Calculated properties

Ag1 Hf2 Sb3 (P-4m2), neutral Ag on the Hf site, 24 atoms/cell / DFT-PBEsol (remark: doubtful: the average over energy may be far from the value at the Fermi level itself, and can even change the other way) / density of states within about 0.4 eV of the Fermi energy 0.495 states/eV per atom
(010)-oriented ordered W0.25Mo0.75 surface (Immm), 4.4 Å thick film / DFT-PBEsol / density of states within about 0.2 eV of the Fermi energy 1.084 states/eV per atom
K1 Mg1 P1 (P4/nmm), neutral Mg monovacancy, 24 atoms/cell / DFT (LDA) / computed energy separation between the highest filled and lowest empty states 0.000 eV
Ga1 P1, (110)-oriented film, ca. 10 Å thick, outermost phosphorus exchanged for arsenic / PBE+D3(BJ) / ionization potential 4.8 eV
Co2 P1 (I4/mmm), neutral Co monovacancy, +1.5% biaxial strain in the (001) plane, 24-atom supercell / DFT-PBEsol / density of states within about 0.4 eV of the Fermi energy 0.632 states/eV per atom
(001)-oriented C3 Mo2 Nb2 Ta2 surface (C2/m), 7.0 Å thick film / PET-MAD-S 1.6 (machine-learned potential) / surface energy per unit area 2.4 J/m^2
Al3 B1 N4, 2D form / DFT-PBEsol / mean nearest-neighbour distance 1.619 Å / thickness t measured between outermost atomic centres 0.000 Å / lattice constant a 5.935 Å / average bond length from B to its 3 closest atoms 1.515 Å / average bond length from Al to its 3 closest atoms 1.785 Å
(10-10)-oriented Al1 As3 Ga1 In1 surface (P63mc), 10.6 Å thick film / PBEsol+D3(BJ) / ionization potential 4.9 eV
Ge3 O8 Pb1 (Immm), neutral Ge monovacancy (site 1 of 2), 24 atoms/cell / DFT-PBEsol (remark: doubtful: the moment doesn't fit the electron count, so bands are partly filled on this k-mesh) / M_tot per cell 2.528 μB / maximum site-projected spin moment 0.353 μB
ordered GeS0.5Se0.5 (P21/m), 2D form, 3L / DFT (LDA) / computed minimum direct energy gap 1.089 eV [measured: bulk GeS0.5Se0.5 (alloy, Pnma): smallest direct gap 1.38 eV (polarised absorption and photoreflectance)]
Ge1 Sb1 Ti1, (100)-oriented film, ca. 7 Å thick, outermost antimony exchanged for bismuth / DFT-PBE / work function Φ 4.0 eV
(10-10)-oriented C8 Rb1 surface (P6/mmm), 8.5 Å thick film / DFT (LDA) / density of states within about 0.2 eV of the Fermi energy 0.546 states/eV per atom